DFT results

Within DFT-LDA, orthorhombic YP₂O₆F (I2₁2₁2₁) is found to have a crystal density of 3.36 g cm⁻³.

cubic CaRh₂Sn (Fm-3m) was studied in DFT (PBE), where its volume per atom equals 17.9 Å³ per atom.

tetragonal Ni₅InP (P4/mmm) was studied in DFT (r2SCAN), where its enthalpy of formation equals -0.33 eV atom⁻¹.

Within DFT (r2SCAN), monoclinic BaSc₂Si₃O₁₀ (P2₁/m) is found to have a net magnetic moment μ of 0.00 μB/atom.

rhombohedral In₂S₃ (R3m) was studied in rev-vdW-DF2, where its volume per atom equals 24.4 Å³ per atom. As measured, In2S3 (R-3c) has a volume of 21.83 Å³/atom (diffraction).

Within an independent-particle absorption spectrum (r2SCAN, shifted to HSE06's gap), AcAlO3 (Pm-3m) is found to have a variation of the optical absorption onset with polarisation of 0.00 eV, an optical absorption coefficient α at 589 nm of 0.00 per μm, an optical birefringence at 589 nm of 0.000 and a theoretical optical absorption edge minus bandgap of 1.50 eV.

rhombohedral Zr₃B₄N (R-3m) was studied in DFT (r2SCAN), where its enthalpy of formation equals -1.25 eV atom⁻¹.

LiNdHoIn (F-43m) was studied in DFT (r2SCAN), where its volume per atom equals 27.0 Å³ per atom.

Within r2SCAN+rVV10, SeO2 (P212121) is found to have a highest Γ-point phonon frequency without LO–TO splitting of 969 1/cm, a position of the strongest Raman peak between 700 and 1400 cm⁻¹ of 891 1/cm, a scattering efficiency S of the strongest band at Raman shifts from 700 to 1400 cm⁻¹ of 1186.9 10⁻⁹ per cm and steradian, a total Raman efficiency S_tot in the 700–1400 cm⁻¹ window without LO lines of 1220.4 10⁻⁹ per cm and steradian and an integrated intensity of the strongest Raman peak between 700 and 1400 cm⁻¹ relative to the whole spectrum of 33 %.

Within DFT (PBEsol), trigonal K₂PtC₆Sb₂ (P-3m1) is found to have an electron-phonon resistivity at 300 K of 23.3 μΩ·cm.

Within DFT (r2SCAN), tetragonal PaHfPt₄ (I4mm) is found to have a theoretical energy gap of 0.00 eV.

trigonal LaBiI₂F (P-3m1) was studied in DFT (r2SCAN), where its volume per atom equals 34.7 Å³ per atom.

Within DFT (r2SCAN), tetragonal ZnHfF₆ (P4₂/m) is found to have a static dielectric constant κ of 16.4.

Within DFT (r2SCAN), trigonal Pd₃P₂S₈ (P-3m1) is found to have a crystal density of 3.36 g cm⁻³, a signed distance to the hull of all other phases (positive above) of -60 meV/atom and an atomisation energy per atom of 3.68 eV atom⁻¹.

fluorite-type CuAl₂ (Fm-3m) (compare: mixture) was studied in DFT (PBEsol), where its volume calculated with the PBEsol functional equals 15.65 Å³ per atom and its PBEsol formation energy equals -0.183 eV atom⁻¹. Experimentally, CuAl2 (I4/mcm) has a volume of 14.96 Å³/atom (diffraction). Experimentally, CuAl2 (I4/mcm) has a formation enthalpy of -9.75 kcal/mol (298 K).

MnSnO3 (R3c) was studied in r2SCAN+U, where its largest local moment equals 4.18 Bohr magnetons, its net magnetization equals 0.00 T and its ferromagnetic stabilization energy relative to the lowest competing magnetic order equals -17 meV per magnetic atom.

trigonal LiCaLaN₂ (P3m1) was studied in r2SCAN+rVV10, where its enthalpy of formation equals -1.08 eV atom⁻¹.

Within DFT (r2SCAN), orthorhombic K₂AuAs (Cmcm) is found to have a net magnetic moment μ of 0.00 μB/atom.

Within DFT (r2SCAN), SrPtH3 (I4/mcm) is found to have an enthalpy of formation of -0.64 eV atom⁻¹.

tetragonal Ti₂InH₂ (I4/mmm) was studied in DFT (r2SCAN), where its volume per atom equals 11.8 Å³ per atom.

Within r2SCAN+rVV10, rhombohedral TlI₃ (R-3m) is found to have a static dielectric constant κ of 16.6.

Within DFT (r2SCAN), tetragonal SrCu₂As₂ (I4/mmm) is found to have an enthalpy of formation of -0.42 eV atom⁻¹.

Within r2SCAN+rVV10, trigonal KCu₈Se₈ (P-3m1) is found to have a crystal density of 5.74 g cm⁻³, an atomisation energy per atom of 3.57 eV atom⁻¹ and a total density of states (TDOS) at E_F of 0.63 per eV per atom.

Within DFT (r2SCAN), orthorhombic ScCuBe₄ (Cmmm) is found to have a 300 K resistivity of 8-nm-wide square nanowires calculated with the r²SCAN functional of 16.4 μΩ·cm.

Within r2SCAN+rVV10, hexagonal RbYI₃ (P6₃/mmc) is found to have a theoretical energy gap of 0.00 eV.

Within r2SCAN+rVV10, Na2Zr3H4O5 (R3m) is found to have a volume per atom of 12.0 Å³ per atom.

triclinic BeCN₂ (P1) was studied in r2SCAN+rVV10, where its maximum eigenvalue of the hole effective-mass tensor equals 8.87 m_e, its vertical energy spacing from the valence band edge to the next band below equals 1.04 eV, its smallest vertical gap to the next band up among states near the conduction band edge equals 4.29 eV and its smallest vertical energy distance from the hole band to the next band near the VB edge equals 0.86 eV.

double perovskite Ba₂ScNbO₆ was studied in Slack's formula on r2SCAN's elastic constants, where its κ_L (Slack, 300 K) equals 23.4 W/(m K).

cubic MgPdAs (F-43m) was studied in DFT (r2SCAN), where its crystal density equals 6.21 g cm⁻³, its atomisation energy per atom equals 3.49 eV atom⁻¹ and its total density of states (TDOS) at E_F equals 0.46 per eV per atom.

rhombohedral K₂Mg(CO₃)₂ (R-3m) was studied in DFT (r2SCAN), where its highest Γ-point phonon frequency without LO–TO splitting equals 1444 1/cm, its position of the strongest Raman peak between 120 and 400 cm⁻¹ equals 191 1/cm, its scattering efficiency S of the strongest band at Raman shifts from 120 to 400 cm⁻¹ equals 20.0 10⁻⁹ per cm and steradian, its total Raman efficiency S_tot in the 120–400 cm⁻¹ window without LO lines equals 32.9 10⁻⁹ per cm and steradian and its integrated intensity of the strongest Raman peak between 120 and 400 cm⁻¹ relative to the whole spectrum equals 13 %.

Within hybrid DFT (HSE06), Sc2CrO6 (C2/c) is found to have a theoretical energy gap of 2.63 eV.

Within DFT (r2SCAN), orthorhombic LiAl₃CO₃ (Cmc2₁) is found to have a net magnetic moment μ of 0.00 μB/atom.